DFT results

WC predicts that rutile VO2 (space group P42/mnm) (spins alternating (001) planes) has a volume of 9.6 Å³ per atom. In the lab, VO2 (P42/mnm) shows a volume of 9.77 Å³/atom (diffraction).

MACE-MPA-0 (machine-learned potential) gives rhombohedral AlFeBi2O6 (space group R3, rhombohedral) (+0.75% (0001) biaxial strain) a volume of 12.5 Å³ per atom.

EAM (force field) gives cubic Laves phase Co2Ti (remark: without LO-TO splitting) a top optical phonon of 414 cm⁻¹.

DFT (PBEsol) predicts that trigonal Ti2Si3C5 (space group P3m1, trigonal) (under an applied pressure of 8 GPa) has a hole mass (harmonic mean over directions) of 1.502 m_e.

DFT (PBEsol) gives Fe4Ni (space group Fmmm) a lattice constant a of 2.830 Å, a lattice constant b of 3.909 Å, a lattice constant c of 19.58 Å, a density of 8.649 g/cm³, a mean distance to the nearest neighbour of 2.410 Å and a shortest distance from Fe to its first shell of neighbours of 2.407 Å.

PW91 predicts that orthorhombic Cr3VB3C (space group Amm2, orthorhombic) (+0.8% (001) biaxial strain) has a density of states within about 0.2 eV of the Fermi level of 0.670 states/eV per atom.

hybrid DFT (HSE06) gives Pb4S2SeTe (space group P2/m) (-1% biaxial strain in the (001) plane) a calculated band gap of 0.43 eV.

DFT (PBE) gives monoclinic Al3GaIn4N8 (space group Cm, monoclinic) (+1% biaxial strain in (001), no Poisson relaxation) a calculated smallest direct gap of 0.659 eV.

DFT (PBE) predicts that monoclinic ZnCd5SSe5 (space group Cm, monoclinic) (uniaxial strain ∥ [010]: +2.4%) has a volume of 28.3 Å³ per atom.

PET-OMAD-S (machine-learned potential) gives hexagonal AlW4C3 (space group P63/mmc, hexagonal) (remark: without LO-TO splitting) a top optical phonon of 701 cm⁻¹.

DFT (LDA) gives hexagonal YGePI2 (space group P-6m2, hexagonal) (under an applied pressure of 6 GPa) a volume of 30.8 Å³ per atom.

DFT (PBE) predicts that rhombohedral NaNCO (space group R3m, rhombohedral) (uniaxial strain ∥ [0001]: +0.8%) (remark: without LO-TO splitting) has a top optical phonon of 2242 cm⁻¹.

DFT (PBEsol) gives Pb2SnTiO6 (space group R3m) a volume of 13.0 Å³ per atom.

DFT (PBE) gives PdTe2 (space group P-3m1) (+1.2% biaxial strain in the (0001) plane) a density of states within about 0.2 eV of the Fermi level of 0.478 states/eV per atom, a mean Fermi velocity of 6.091 10⁵ m/s, an energy relative to the unstrained cell of 2.654 meV/atom and a mean in-plane stress, positive in tension of 1.339 GPa.

DFT (LDA) gives B2 ScAg (space group Pm-3m) a volume of 18.5 Å³ per atom. Experimentally, it has a volume of 19.86 Å³/atom (diffraction).

DFT (PBEsol) gives hexagonal SrLiP (space group P-62m, hexagonal) a calculated band gap of 1.21 eV.

DFT (PBEsol) gives tetragonal RhMo (space group P4/mmm, tetragonal) a volume of 14.3 Å³ per atom.

DFT (LDA) predicts that rhombohedral CdCs2SeSO6 (space group R3m, rhombohedral) has a volume of 17.3 Å³ per atom.

SCAN gives tetragonal InHg2 (space group I4/mmm, tetragonal) a density of states within about 0.2 eV of the Fermi level of 0.336 states/eV per atom and a mean Fermi velocity of 13.18 10⁵ m/s.

PBE+D3(BJ) gives monoclinic Al2GaB3N6 (space group Cm, monoclinic) a calculated band gap of 4.19 eV.

DFT (PBEsol) predicts that tetragonal Mn6SiSnC2 (space group P4/mmm, tetragonal) (-1.2% (001) biaxial strain) has a strain normal to the (001) plane of 0.597 %.

DFT (PBE) gives tetragonal SnMgTe2 (space group P4/mmm, tetragonal) a shear modulus (Hill average) of 25.67 GPa, a Young's modulus (Hill average) of 64.19 GPa, an elastic constant C11 of 76.86 GPa, an elastic constant C12 of 39.87 GPa, an elastic constant C13 of 12.18 GPa and an elastic constant C33 of 103.8 GPa.

DFT (PBE) predicts that TiVSi4 (space group F222) (-3.6% biaxial strain in the (100) plane) has a density of states within about 0.2 eV of the Fermi level of 0.281 states/eV per atom, an energy relative to the unstrained cell of 47.60 meV/atom and a mean in-plane stress, positive in tension of -16.83 GPa.

PET-OMat-S (machine-learned potential) gives WMoN2 (space group P-3m1) (remark: without LO-TO splitting) a top optical phonon of 566 cm⁻¹.